Calculations on PtNiCu2 (C2/m) (+3% biaxial strain in the (010) plane) with PET-OMat-S (machine-learned potential) yield a volume of 13.1 Å³ per atom. Calculations on Hf₂CoPt₃Si₄ (hafnium cobalt platinum silicide) (P4̄m2, #115) (+4.5% (001) biaxial strain) with PBE yield a volume of 16.0 Å³ per atom. With r2SCAN+D3(BJ), we obtain for HgBr (mercurous bromide) (I4/mmm, #139) a volume of 30.4 Å³ per atom. Measurements on it find a volume of 30.00 Å³/atom (diffraction). Calculations on Lu2Sn2O7 (Fd-3m) with r2SCAN+rVV10 yield a volume of 12.3 Å³ per atom. Calculations on Sn₄GeSeTe₄ (R3m, #160) with PBEsol yield a volume of 29.2 Å³ per atom. Calculations on HfTiO4 (P21/m) (+3.6% uniaxial strain along [010]) with SevenNet-l3i5+D3(BJ) (machine-learned potential) yield a volume of 10.9 Å³ per atom. With PBEsol, we obtain for SnCaHf₂O₆ (tin calcium hafnium oxide) (Pmm2, #25) (under 6 GPa) a volume of 13.3 Å³ per atom. With r2SCAN, we obtain for GaScSi2O7 (C2) a volume of 10.8 Å³ per atom. With PET-MAD-S 1.6 (machine-learned potential), we obtain for YNbCoPd intermetallic (Amm2, #38) (under 6 GPa) a volume of 17.1 Å³ per atom. Calculations on Ga₄Al₃As₆Bi (I4̄m2, #119) with GFN1-xTB (tight binding) yield a volume of 25.0 Å³ per atom. Calculations on Cd₅S₄Se (R3m, #160) (under 4 GPa) with vdW-DF-C09 yield a volume of 24.3 Å³ per atom. With PET-MAD-S 1.6+D3(BJ) (machine-learned potential), we obtain for Ge₂O₃H₂ (R3̄, #148) a volume of 13.3 Å³ per atom.